As measured, CdS (phase not stated) has an electron mass of 0.21 m_e (averaged effective mass). GLLB-SC gives zinc-blende cadmium sulfide (F4̄3m, #216) a conduction-band effective mass of 0.17 mₑ.

r²SCAN predicts that Cl₆NiRu (C2, #5) has a magnetic moment per atom of 0.00 μB/atom.

LDA gives ZrS₂ (zirconium disulfide) (P3̄m1, #164) a lowest zone-centre optic mode frequency (negative when imaginary) of 164.8 cm⁻¹.

PBEsol gives AsCrSY (P4/nmm, #129) (in the LaCrAsS lattice) a magnetic moment per atom of 0.00 μB/atom.

PW91 gives Br₈CdLi₃Na₃ (C2/m, #12) a calculated electronic band gap of 3.59 eV.

Experimentally, unstrained FePt (P4/mmm) has a volume of 13.70 Å³/atom (diffraction). LDA gives L10 iron platinum ((001)-plane biaxial strain: +1%) an atomic volume of 13.2 Å3/atom.

PBE gives KLaNbO₆Zr (F4̄3m, #216) (2.5 GPa) a density of electronic states g(E) within roughly 0.2 eV on either side of the Fermi level of 0.261 states/eV per atom.

PBE predicts that ordered Ti₀.₅Hf₀.₅N (P6̄m2, #187) has a formation enthalpy of -1.53 eV atom⁻¹.

LDA gives AlAuTe₂ (R3̄m, #166) (remark: doubtful: it includes the strain energy of another functional's geometry) a formation enthalpy of -0.11 eV atom⁻¹.

PBE+D3(BJ) gives ZrReSe4 (P-6m2) (+2.4% uniaxial strain along [11-20]) an atomic volume of 21.9 Å3/atom.

r²SCAN gives ordered Cd₁.₅Mg₀.₅CuO₃ (P31m, #157) a density of electronic states g(E) within roughly 0.4 eV on either side of the Fermi level of 0.354 states/eV per atom, a spin polarization P close to the Fermi level of -91.27 % and a largest local magnetic moment (spin contribution) of 0.633 μB.

WC gives ordered Ga₀.₅Al₁.₅O₃ (R3̄, #148) (R3̄ ordered phase, 50% dissimilar pairs) (remark: doubtful: it includes the strain energy of another functional's geometry) a formation enthalpy of -2.83 eV atom⁻¹.

PBE predicts that pre-perovskite lead titanate (ε_[110] = +1%, uniaxial) has a hole effective mass (harmonic mean over directions) of 1.209 mₑ, a strain energy of 0.200 meV/atom and a uniaxial tensile stress (negative in compression) of 0.685 GPa.

LAK predicts that Hf₂O₈SiZr (Cmmm, #65) has a hole effective mass (harmonic mean over directions) of 2.289 mₑ.

r²SCAN predicts that Ge₄SiSn (P2₁, #4) has a formation enthalpy of 0.04 eV atom⁻¹.

HSE03 gives BiLaO₆Sc₂ (P4/mmm, #123) a calculated electronic band gap of 2.57 eV.

PBEsol predicts that Al₇Zn (P4/mmm, #123) has a D_calc of 3.302 g/cm3, a mean nearest-neighbour distance of 2.819 Å, an a-axis lattice constant of 5.665 Å, a c lattice constant of 3.984 Å and a mean distance d_avg of the 12 nearest atoms from the Zn site of 2.821 Å.

PBE gives Li₃As (lithium arsenide) (Fm3̄m, #225) a GH of 32.33 GPa, a Hill-averaged Young's modulus of 76.06 GPa, an elastic constant C11 of 57.76 GPa, an elastic constant C12 of 29.87 GPa and an elastic constant C44 of 56.14 GPa.

GFN1-xTB (tight binding) predicts that ordered Sn₀.₂Si₀.₈C (I4̄, #82) has a hole effective mass (harmonic mean over directions) of 0.777 mₑ, a GH of 120.3 GPa, a Hill-averaged Young's modulus of 298.9 GPa, an elastic constant C11 of 326.7 GPa and an elastic constant C12 of 113.1 GPa.

PBEsol predicts that IrCo3 (P-6m2) (+2% biaxial strain in the (0001) plane) has a relative change in the (0001) interplanar spacing of -1.358 %.

PBE predicts that HgLaNiSi (Cmmm, #65) has a calculated electronic band gap of 0.00 eV.

LDA predicts that BiGeSbTe₄ (I4̄m2, #119) has a formation enthalpy of 0.02 eV atom⁻¹.

SevenNet-l3i5 (machine-learned potential) gives CMo₃N₃Ru (P3m1, #156) a formation enthalpy of -0.11 eV atom⁻¹.

LDA gives ordered Ge₀.₅Si₀.₅O₂ (P4̄2₁m, #113) a calculated electronic band gap of 2.63 eV.

Experimentally, unstrained MoP (P-6m2) has a density of 7.34 g/cm³. Experimentally, unstrained MoP (WC type, P-6m2) has a = 3.23, c = 3.2 Å. PBE gives MoP (P-6m2) (-0.8% uniaxial strain along [11-20]) a c lattice constant of 3.201 Å, a D_calc of 7.281 g/cm3, a mean nearest-neighbour distance of 2.457 Å, a minimum distance from P to its nearest neighbors of 2.457 Å, a maximum first-shell bond length around phosphorus of 2.461 Å and a mean transverse strain ε_trans of 0.193 %.

PBEsol predicts that ordered Ga₀.₇₅Al₀.₂₅P (Cm, #8) has a hole effective mass (harmonic mean over directions) of 0.238 mₑ.

PBEsol+D3 predicts that a 2D form of BN (boron nitride) (remark: without LO-TO splitting) has a top zone-centre optical mode of 1366 cm⁻¹.

In experiments on unstrained CrMnO4 (Cmcm), the volume is 12.84 Å³/atom (298 K, diffraction). PBEsol predicts that CrMnO₄ (Cmmm, #65) (ε_[100] = -1.5%, uniaxial) has an atomic volume of 9.1 Å3/atom.

PBE+U gives CrFO₃V (Cmcm, #63) a magnetic moment per atom of 0.67 μB/atom.

PET-OMat-S (machine-learned potential) predicts that NaBiSeTe (P3m1) has a lowest zone-centre optic mode frequency (negative when imaginary) of 41.97 cm⁻¹.

PBEsol gives C₄Mo₃Si₂Ti₃ (P3m1, #156) ((0001)-plane biaxial strain: +1.6%) a density of electronic states g(E) within roughly 0.4 eV on either side of the Fermi level of 0.495 states/eV per atom, a strain energy of 5.584 meV/atom and an average of the two in-plane principal stresses (tension taken as positive) of 5.090 GPa.

PBE predicts that Li2PtF6 (P42/mnm) (remark: doubtful) has a conduction-band effective mass of 2.27 mₑ.